monoclinic Ga₄AlP₂As₃ in Cm by DFT-r2SCAN -> average nearest-neighbor distance around Ga (CN = 4) 2.418 Å
hexagonal Zr₆PtGa₂ in P6̄2m, neutral Pt-on-Ga antisite defect (Pt_Ga), relative to the pure elements, supercell of 27 atoms by PET-OMat-S (machine-learned potential) -> energy of formation -0.37 eV
gamma-GaSe by revPBE+D3(BJ) -> calculated VBM–CBM gap 0.88 eV; vs experiment: band gap 2.1 eV (Photoluminescence)
Sr2N in R-3m, (11-20) surface, 5.7 Å film by MACE-MPA-0 (machine-learned potential) -> γ_surf 0.61 J m-2
hexagonal AlVC₂ in P6₃mc by DFT-PBEsol -> lowest optical phonon frequency at Γ (imaginary shown as negative) 117.2 cm⁻¹
rhombohedral MgIn₂Se₄ in R3̄m, ultrathin sheet, 2L by CHGNet 0.3.0+D3(BJ) (machine-learned potential) -> cleavage energy Ecl 0.36 J m-2
trigonal TiSn₂S₃Se₃ in P3m1 by DFT (LDA) -> density of states N(E) averaged over approximately EF ± 0.4 eV 0.178 states/eV per atom, GH 25.42 GPa, Young's modulus (Voigt–Reuss–Hill average) 63.26 GPa, stiffness matrix element C11 133.8 GPa, stiffness matrix element C12 34.90 GPa, stiffness matrix element C13 19.01 GPa
orthorhombic LaPd₂As₂ in Fmmm by LAK -> density of states N(E) averaged over approximately EF ± 0.4 eV 0.306 states/eV per atom